DFT results

## La₄Cu₄O₄SSe₃ in No. 99, +0.8% uniaxial strain parallel to [110]
r2SCAN results
calculated Eg (direct): 1.867 eV

## rubidium strontium cadmium phosphide Rb₂SrCdP₂ in No. 115
WC results
calculated Eg (direct): 0.747 eV

## C4H5NO4S in P-1, +4.5% biaxial strain in the (001) plane
LDA results
calculated Eg (direct): 3.708 eV

## V2O5 in Pbam, on the lattice of Ta2O5
r2SCAN0 results
calculated Eg (direct): 3.409 eV
lab value: unstrained V2O5 (Pmmn): smallest direct gap 2.3 eV (powder, diffuse reflectance)

## lanthanum vanadium sulfide LaVS₄ in No. 88
evGW@r2SCAN results
calculated Eg (direct): 2.549 eV

## cubic BaTiO3 in Pm-3m, +1.5% shear strain between [001] and [110]
GW (G₀W₀@PBE) results
calculated Eg (direct): 3.104 eV
lab value: unstrained BaTiO3 (Pm-3m): band gap 3.41 eV (thermal gap from high-temperature equilibrium conductivity (above 600 C), conductivity minimum vs PO2)

## ScGe₂BiTe₅ in No. 156, (0001) plane strained biaxially by -1%
evGW0@r2SCAN results
calculated Eg (direct): 0.948 eV

## La2Si2O7 in C2/m
GW (G₀W₀@PBEsol) results
calculated Eg (direct): 6.980 eV

## C₂H₄N₂Se₂ in No. 14
PBEsol+D3 results
calculated Eg (direct): 1.702 eV

## Sr₄AsBr₅ in No. 12
DD-r2SCANH results
calculated Eg (direct): 3.670 eV

## Ag₃PS₄ in No. 31
rSCAN results
calculated Eg (direct): 1.460 eV
lab value: optical gap 2.43 eV (at room temperature, by diffuse reflectance)

## MgAg2ZrSe4 in I-4
r2SCAN results
calculated Eg (direct): 2.338 eV

## alpha-tetrathiafulvalene (C₆H₄S₄), (001) plane strained biaxially by +1%
r2SCAN+D3(BJ) results
calculated Eg (direct): 1.466 eV

## chromium ruthenium phosphide CrRuP in No. 62, external pressure of 7.5 GPa
HSE06 results
calculated Eg (direct): 0.586 eV
max. atomic spin moment ms: 3.370 Bohr magnetons
median optical excitation energy: 2.502 eV

## K5PdAgO2 in P4/mmm
r2SCAN results
calculated Eg (direct): 0.280 eV

## BiSF in P3m1
HSE06+D3(BJ) results
calculated Eg (direct): 2.214 eV

## 87R-SiC, -1.5% uniaxial strain parallel to [11̄00]
LDA results
calculated Eg (direct): 3.087 eV
lab value: unstrained SiC (cubic, F-43m): smallest direct gap 6.0 eV (300 K)

## C₆H₉N₅Pd in No. 2, external pressure of 8 GPa
DD-r2SCANH results
calculated Eg (direct): 5.438 eV

## C₃H₇PO₂ in No. 2, external pressure of 2 GPa
HSE06+D3 results
calculated Eg (direct): 5.439 eV
orientationally averaged effective hole mass (harmonic average): 1.887 m₀

## GeCl3 in R-3
rev-vdW-DF2 results
calculated Eg (direct): 3.238 eV

## LaCdPS in No. 166
HSE06 results
calculated Eg (direct): 1.438 eV

## francium potassium bromide Fr₃KBr₄ in No. 65
HSE06 results
calculated Eg (direct): 4.971 eV

## K₆AsBi in No. 187
HSE06 results
calculated Eg (direct): 0.545 eV

## potassium indium bromide KInBr₃ in No. 146
HSE06 results
calculated Eg (direct): 2.780 eV
orientationally averaged effective hole mass (harmonic average): 1.016 m₀

## hafnium oxide HfO₂ in No. 61
AM05 results
calculated Eg (direct): 4.351 eV
lab value: HfO2 (monoclinic, P21/c): smallest direct gap 5.61 eV (powder, 300 K, diffuse reflectance)

## strontium palladium chloride SrPdCl₆ in No. 166
HSE06 results
remark: doubtful: it relaxed to a cell whose proportions differ from the given one's by over 8%
calculated Eg (direct): 2.472 eV

## C₁₄H₄S₁₂ in No. 2, (001) plane strained biaxially by -3%, remaining dimensions unchanged
mTASK results
calculated Eg (direct): 1.800 eV

## cadmium mercury sulfide Cd₂HgS₃ in No. 44
r2SCAN results
calculated Eg (direct): 0.893 eV

## pyrite-type SiN₂, +1.2% uniaxial strain parallel to [001]
mBEEF results
calculated Eg (direct): 6.375 eV

## In3GaS4 in Cm, -1% biaxial strain in the (100) plane
r2SCAN+D3(BJ) results
calculated Eg (direct): 1.490 eV

## indium sulfide InS in No. 194, external pressure of 4 GPa
HSE06+D3 results
calculated Eg (direct): 1.900 eV
orientationally averaged effective hole mass (harmonic average): 0.352 m₀
lab value: InS (β, orthorhombic) at ambient pressure: smallest direct gap 2.58 eV

## Cs2AlInC4O12 in P-1, on the lattice of Cs2AlGaC4O12
HSE06 results
calculated Eg (direct): 5.951 eV